Au3Ag2In2Sb3 [Pm] by SevenNet-l3i5 (machine-learned potential) (remark: doubtful: it relaxed to a cell whose proportions differ from the given one's by over 8%; without LO-TO splitting) -> maximum zone-center phonon frequency (no LO-TO splitting) 141 cm⁻¹
fluorite-type PtAl2 [Fm-3m] by PBEsol (remark: without LO-TO splitting) -> maximum zone-center phonon frequency (no LO-TO splitting) 298 cm⁻¹
TaS<sub>2</sub>, two-dimensional crystal, ε<sub>biax</sub> = -1.5% in plane by PET-MAD-S 1.6 (machine-learned potential) (remark: without LO-TO splitting) -> maximum zone-center phonon frequency (no LO-TO splitting) 371 cm⁻¹
ordered Ge<sub>0.25</sub>Si<sub>0.75</sub> [Pmc2<sub>1</sub>], +4.5% shear deformation between [001] and [100] by PET-MAD-S 1.6 (machine-learned potential) (remark: without LO-TO splitting) -> maximum zone-center phonon frequency (no LO-TO splitting) 489 cm⁻¹; vs lab value: Ge0.25Si0.75 (diamond-type random alloy, Fd-3m): highest zone-centre phonon 502 cm⁻¹ (film, 300 K, Raman scattering)
MgSc2C2 [P-6m2], -1% biaxial strain in the (0001) plane by MACE-MPA-0 (machine-learned potential) (remark: without LO-TO splitting) -> maximum zone-center phonon frequency (no LO-TO splitting) 598 cm⁻¹
spinel Co<sub>3</sub>S<sub>4</sub>, +0.75% biaxial strain parallel to (001) by PBEsol (remark: without LO-TO splitting) -> maximum zone-center phonon frequency (no LO-TO splitting) 434 cm⁻¹; vs lab value: Co3S4 (cubic thiospinel, Fd-3m): highest zone-centre phonon 389 cm⁻¹ (film, Raman spectroscopy)
ordered In<sub>0.5</sub>Al<sub>0.5</sub>Sb [P3m1], uniaxial strain ∥ [11-20]: +2% by r²SCAN (remark: without LO-TO splitting) -> maximum zone-center phonon frequency (no LO-TO splitting) 308 cm⁻¹
Al<sub>2</sub>NiLi [Fm-3m], 2 GPa by MACE-MPA-0 (machine-learned potential) (remark: without LO-TO splitting) -> maximum zone-center phonon frequency (no LO-TO splitting) 493 cm⁻¹